Simulation summary

an estimate of Ce³⁺'s light (PBEsol ΔSCF and a learned potential's force constants, scaled to measurement) gives langasite-type La3Ga5HfO14 an estimated photon energy of 5d → 4f emission from trivalent cerium of 3.28 eV.
r2SCAN+rVV10 predicts that Pd3Se8 (space group R-3, rhombohedral) has a calculated E_gap of 0.00 eV.
r²SCAN predicts that AgMg3Al4(HPO4)4(PO4)4·8H2O(001) (space group P1, triclinic) (remark: perhaps lowered by a distortion) has a surface energy γ of 0.68 J/m².
r²SCAN predicts that MgZr3N (space group Pmn2_1, orthorhombic) has an E_f of -0.69 eV/atom.
r²SCAN predicts that SrWN3 (space group P21/c) has a modulus of rigidity of 44 GPa and an elastic modulus (E) of 112 GPa.
PBEsol gives orthorhombic MgGeN2 (space group Pna21) a net magnetic moment μ of 0.00 μB per atom.
RPA, on RPBE's structures gives V2Mn3Ga(010) (space group Cmmm, orthorhombic) (sites: 1) (remark: relaxed again to a volume 8% smaller than its try's) a ΔE_H* (RPA) of -0.78 eV, a ΔE_N* (RPA) of -1.67 eV and an adsorption energy difference (H minus N) in the random phase approximation of 0.89 eV.
HSE06 gives wurtz-stannite Ag2CdGeS4 a calculated Eg^dir of 1.76 eV. When Ag2CdGeS4 (Pna21) is measured, the band gap is 2.32 eV (UV/vis/NIR diffuse reflectance).
r²SCAN predicts that nitrogen in an interstitial position (N_i) in hexagonal SrAl2O4 (space group P6_3, hexagonal) has a Δμ_tot of the cell upon incorporation of a single N atom of 1 μ_B.
the study of a defect in DD-RSH-CAM (with r2SCAN+rVV10's lattice and size correction) gives oxygen in an interstitial position (O_i) in HgZn2Te3 (space group Cc, monoclinic) a DD-RSH-CAM acceptor transition level of the defect relative to the valence band maximum of 1.26 eV and a depth of the deepest CTL from the closest band edge (DD-RSH-CAM functional) of 0.54 eV.
r²SCAN predicts that Y3GaC (space group Pm-3m, cubic) has an atomic volume of 22.9 Å3/atom.
r²SCAN gives Nb2Si (space group I4/mcm, tetragonal) an elongation of the Wulff shape of 1, a Wulff shape flatness of 1.12, a weighted surface energy γ̄ (Wulff shape) of 2.545 J/m², an energy of formation of a 5 nm nanocrystal of -0.311 eV/atom and an ECS sphericity of 0.97.
r²SCAN gives Sr2ErBiO6(111) (space group P2_1/c, monoclinic) (on: cation) (remark: with the H2O and NH3 split) a relative energy of adsorption ΔEad(H2O) − ΔEad(NH3) at a surface metal or metalloid ion of -1.11 eV.
HSE06 predicts that BaCaAlO3Cl (space group P4/nmm, tetragonal) has a calculated E_gap of 4.61 eV.
r2SCAN+rVV10 gives Zr2TaGe2 (space group P4/mbm, tetragonal) a density of 9.27 g/cc, an energy relative to competing phases of 17 meV/atom, a cohesive energy of 6.50 eV/atom and a density of states at the Fermi level of 0.35 per eV per atom.
the study of doping limits (r2SCAN, against HSE06's band edges) predicts that MgIn2GeN4 (space group I-42m, tetragonal) has a p-type doping limit relative to the valence band maximum of 1.32 eV and a CBM energy minus n-type Fermi-level pinning energy of -1.16 eV.
HSEsol predicts that Sn3WO6 (space group C2/c, monoclinic) has an E_f of -1.64 eV/atom.
r²SCAN predicts that Ce2SeS(110) (space group P4/mmm, tetragonal) has a surface energy γ of 0.62 J/m².
r²SCAN predicts that Mn5Co6Si (space group Immm, orthorhombic) has a largest local moment of 3.08 μ_B, a net magnetization of 1.81 T, a magnitude of the spin polarization at the Fermi level of 100 % and a magnetic energy difference ΔE = E_other − EFM (lowest-energy other order) of 60 meV per magnetic atom.
r2SCAN+rVV10 predicts that beta-RhBi2 has a density of 11.34 g/cc, an energy relative to competing phases of 20 meV/atom, a cohesive energy of 3.85 eV/atom and a density of states at the Fermi level of 0.18 per eV per atom. In the lab, RhBi2 (α, P21/c) shows a density of 11.86 g/cm³ (pycnometric).
r²SCAN gives Y3Ag4Al4 (space group Immm, orthorhombic) an E_f of -0.37 eV/atom.
r²SCAN predicts that V10Ge3Si3(001) (space group Fmm2, orthorhombic) has an adsorption energy of intact H2 (r²SCAN) of -0.48 eV.
r²SCAN gives SrCaHf2O6 (space group Imm2, orthorhombic) a calculated E_gap of 4.70 eV.
QSGW with the vertex gives ZnSnAsP (space group I2_12_12_1, orthorhombic) a quasiparticle band gap from QSGW including vertex corrections of 1.25 eV and a vertex-corrected QSGW direct band gap of 1.25 eV.